First-principles data

GGA-PBEsol run on B2 ScRu (Pm-3m) finished: volume per atom = 15.9 Å3/atom; vs experiment: volume = 16.43 Å³/atom (diffraction)
rev-vdW-DF2 run on Pd1 S1 Se1 (Pca2_1, #29), +1.6% (001) biaxial strain finished: volume per atom = 19.9 Å3/atom
MACE-MPA-0+D3(BJ) (machine-learned potential) run on Bi1 Br2 Cu1 I2 (P2/m, #10), P = 1.5 GPa finished: volume per atom = 29.8 Å3/atom
PET-OMat-S (machine-learned potential) run on α-NaS (P-62m) finished: volume per atom = 22.9 Å3/atom; vs experiment: NaS (R-3m): volume = 26.23 Å³/atom (diffraction)
GGA-PBEsol run on Be1 Te2 Zn1 (P3m1, #156) finished: volume per atom = 25.0 Å3/atom
GGA-PBE run on WAs2 (C2/m), -2.4% biaxial strain in the (010) plane finished: volume per atom = 16.8 Å3/atom
PBE+D3(BJ) run on Mo1 S2 Se2 Ta1 (P3m1, #156) finished: volume per atom = 19.2 Å3/atom
MACE-MPA-0 (machine-learned potential) run on calcite-type iron borate (remark: not the ground state) finished: volume per atom = 9.3 Å3/atom; vs experiment: volume = 8.95 Å³/atom (diffraction)
PET-OMat-S (machine-learned potential) run on VRh2Sn (I4/mmm) finished: volume per atom = 15.4 Å3/atom; vs experiment: volume = 15.04 Å³/atom (diffraction)
GGA-PBEsol run on rhodplumsite (Rh3Pb2S2) finished: volume per atom = 18.6 Å3/atom
GGA-PBEsol run on Ag1 In1 O1 (P4/mmm, #123) finished: volume per atom = 17.0 Å3/atom
MACE-MPA-0 (machine-learned potential) run on rock salt lanthanum monoselenide finished: volume per atom = 28.4 Å3/atom; vs experiment: volume = 27.60 Å³/atom (diffraction)
MACE-MPA-0+D3(BJ) (machine-learned potential) run on O1 S1 Sn1 (P2_13, #198) finished: volume per atom = 15.5 Å3/atom
SevenNet-0 (machine-learned potential) run on Mg2Zn3O5 (I-4m2) finished: volume per atom = 12.4 Å3/atom
GGA-PBEsol run on delta′-niobium nitride finished: volume per atom = 10.4 Å3/atom; vs experiment: volume = 10.55 Å³/atom (diffraction)
DFT-LDA run on Cd1 Hg2 Mg2 Te5 (I-4m2, #119), -1.5% (110) biaxial strain finished: volume per atom = 32.7 Å3/atom